Simulation summary

At the r2SCAN+SOC level, Ga2AlTe3 (C2/m) shows a relaxation-time-normalized electrical conductivity of the undoped crystal along its most conductive axis at 900 K of 0.00088 ×10¹⁸ per Ω m s, a relaxation-time-normalized conductivity at 900 K (undoped, second-highest principal value) of 0.00085 ×10¹⁸ per Ω m s and an electrical conductivity divided by relaxation time (undoped, third-best conducting axis, 900 K) of 0.00057 ×10¹⁸ per Ω m s.
At the DFT-r2SCAN level, ZnAl2Se2S2 (C2) shows a vibrational free energy F_vib at T = 50 K of 43 meV/atom, a vibrational free energy F_vib at T = 100 K of 39 meV/atom, a vibrational free energy F_vib at T = 200 K of 24 meV/atom, a vibrational free energy F_vib at T = 298 K of -1 meV/atom, a vibrational free energy F_vib at T = 600 K of -118 meV/atom and a vibrational free energy F_vib at T = 1000 K of -331 meV/atom.
According to r2SCAN+rVV10, Rb2MoS4 (rubidium tetrathiomolybdate) (Pnma) has a root-mean-square displacement of Rb along one axis at 0 K of 0.057 Å, a root-mean-square displacement of Mo along one axis at 0 K of 0.042 Å and a root-mean-square displacement of S along one axis at 0 K of 0.066 Å.
At the DFT-r2SCAN level, K3V5O14 (P31m) shows a maximum thickness-shear electromechanical coupling coefficient k² of 11.0 %, a largest thin-film piezoelectric coefficient e31,f of 0.37 C m⁻² and a highest piezoelectric harvester figure of merit of 1.5 GPa.
According to r2SCAN+U and HSE06, zircon-type uranium orthosilicate has an optical dielectric constant of 3.81, an ionic contribution to the dielectric constant of 9.04, a RI of 1.95, an optical anisotropy Δn of 0.004, a reflectance R (hν < Eg) of 0.104 and an electronic polarizability of 8.87 Å³ per formula unit. When it is measured, the refractive index is 1.83 (coffinite, at 589 nm, average index, synthetic).
According to DFT-r2SCAN, LaYO2(O2) (Cm) has a Raman shift of the strongest line of 853 cm⁻¹, a percentage of the total Raman spectral area in the strongest line of 57, a scattering efficiency of the strongest Raman line of 590 ×10⁻⁹ per cm per sr, a Raman scattering efficiency dS/dΩ summed over all modes of 1000 ×10⁻⁹ per cm per sr and an orientationally averaged clamped-ion permittivity of 4.04.
According to DFT-r2SCAN, RbLiMoO4 (rubidium lithium molybdate) (Cc) has an index of refraction (polarization at polar angle 78° from z, azimuth 180° from x) of 1.587, a refractive index for light polarized along the b axis of 1.592 and an index of refraction (polarization at polar angle 12° from z, azimuth 0° from x) of 1.593.
At the r2SCAN+U+rVV10 level, VMoO5 (vanadyl molybdate) (P4/n) shows an average linear thermal expansion coefficient at 300 K of 20.0 ×10⁻⁶ K⁻¹, a mode-averaged Grüneisen parameter ⟨γ⟩ at T = 300 K of 0.81, a rate of pressure rise with temperature at constant volume at 300 K of 1.9 MPa/K, a zero-point volume expansion of 0.86 % of volume, a V(300 K) of 12.92 Å³/atom and a mass density at 300 K of 4.16 g cm⁻³. Experimentally, it has a volume of 13.30 Å³/atom (diffraction).
At the DFT-r2SCAN level, Ag2HfTeO6 (R3) shows a Raman shift of the strongest line of 626 cm⁻¹, a percentage of the total Raman spectral area in the strongest line of 52, a scattering efficiency of the strongest Raman line of 1900 ×10⁻⁹ per cm per sr, a Raman scattering efficiency dS/dΩ summed over all modes of 3600 ×10⁻⁹ per cm per sr and an orientationally averaged clamped-ion permittivity of 4.43.
According to DFT-r2SCAN, GeNb2O6 (Cc) (calculated at 300 K) has a wavenumber below which vibrational modes carry 50% of the heat current of 56 cm⁻¹ and a wavenumber below which vibrational modes carry 90% of the heat current of 171 cm⁻¹.
At the DFT-r2SCAN level, Y3InO6 (R-3) shows a vibrational free energy F_vib at T = 50 K of 59 meV/atom, a vibrational free energy F_vib at T = 100 K of 58 meV/atom, a vibrational free energy F_vib at T = 200 K of 49 meV/atom, a vibrational free energy F_vib at T = 298 K of 32 meV/atom, a vibrational free energy F_vib at T = 600 K of -58 meV/atom and a vibrational free energy F_vib at T = 1000 K of -233 meV/atom.
At the DFT-r2SCAN level, BaGe6N8 (Imm2) (at 300 K) shows a wavenumber below which vibrational modes carry 50% of the heat current of 60 cm⁻¹ and a wavenumber below which vibrational modes carry 90% of the heat current of 220 cm⁻¹.
According to DFT-r2SCAN, Ba3Y2O6 (I4/mmm) has an axial strain εa (%) at a volume strain of 1% of 0.30 and a Δc/c (%) per 1% ΔV/V of 0.40.
According to DFT-r2SCAN, L12 scandium trialuminide (Pm-3m) (calculated at 600 K) (remark: metallic, and in good metals electrons carry most of the heat; by r2SCAN, their part is 120 W/(m K) at 300 K; the lattice part leaves out scattering by electrons, so may be too high) has a κL of 14 W m⁻¹ K⁻¹, an isotope-pure lattice thermal conductivity (LTC) of 14 W m⁻¹ K⁻¹, a lattice thermal conductivity at a grain size of 100 nm of 11 W m⁻¹ K⁻¹, a lattice contribution to the thermal diffusivity of 5.8 mm²/s, a volumetric heat capacity at constant volume of 2.35 MJ/(m³ K) and a heat-capacity-weighted anharmonic linewidth (% of frequency) of 0.92.
At the r2SCAN+rVV10 level, Ca6Te5 (C2/m) shows a root-mean-square displacement of Ca along one axis at 0 K of 0.057 Å and a root-mean-square displacement of Te along one axis at 0 K of 0.041 Å.
At the DFT-r2SCAN level, Sc2C (discandium carbide) (P-3m1) shows a vibrational free energy F_vib at T = 50 K of 56 meV/atom, a vibrational free energy F_vib at T = 100 K of 55 meV/atom, a vibrational free energy F_vib at T = 200 K of 45 meV/atom, a vibrational free energy F_vib at T = 298 K of 28 meV/atom, a vibrational free energy F_vib at T = 600 K of -64 meV/atom and a vibrational free energy F_vib at T = 1000 K of -242 meV/atom.